DFT results

TM predicts that Zn₂GeSiAs₄ in I4̄2m (remark: doubtful: it includes the strain energy of another functional's geometry) has an enthalpy of formation of -0.1 eV/atom.
DFT (r2SCAN) gives Y3LiAl3Ge2 in P-62m an enthalpy of formation of -0.7 eV/atom.
PET-OMat-S (machine-learned potential) gives Rb2PdHg2Cl8 in C2/m an enthalpy of formation of -1.2 eV/atom.
vdW-DF-C09 predicts that B1 gallium(III) antimonide has an enthalpy of formation of 0.0 eV/atom. Experiment gives GaSb (F-43m) a formation enthalpy of -41.9 kJ/mol.
DFT (r2SCAN) predicts that Na2ClI in I-42d has an enthalpy of formation of -1.7 eV/atom.
DFT (PBEsol) gives ordered Ga₀.₈Al₀.₂N in I4̄ an enthalpy of formation of -0.8 eV/atom.
MS0 predicts that HgZn₃SeTe₃ in Amm2 has an enthalpy of formation of -0.4 eV/atom.
DFT (r2SCAN) predicts that LaYMo₂N₆ in Pm has an enthalpy of formation of -1.1 eV/atom.
rMS-RPBEl predicts that NbSnPt₂Se₈ in P2/m (remark: doubtful: it includes the strain energy of another functional's geometry) has an enthalpy of formation of -0.3 eV/atom.
DFT (PBEsol) predicts that HgAl₂Se₄ in P4̄2m has an enthalpy of formation of -0.7 eV/atom.
r2SCAN+rVV10 gives ZrIrPtNi in Pmmm an enthalpy of formation of -0.8 eV/atom.
DFT (r2SCAN) predicts that AgAl₃P₂Se₂ in P4̄m2 has an enthalpy of formation of -0.7 eV/atom.
DFT (r2SCAN) gives Y₂Au₂S₃O in Pm (remark: doubtful: it relaxed to a cell whose proportions differ from the given one's by over 8%) an enthalpy of formation of -1.7 eV/atom.
DFT (LDA) gives ZnSbO2F in P21/m (remark: doubtful: it includes the strain energy of another functional's geometry) an enthalpy of formation of -1.9 eV/atom.
DFT (LDA) gives Pd₅Al₃ in Cmmm an enthalpy of formation of -0.9 eV/atom.
SCAN+rVV10 gives CaCd2ZnSe4 in R3m an enthalpy of formation of -1.0 eV/atom.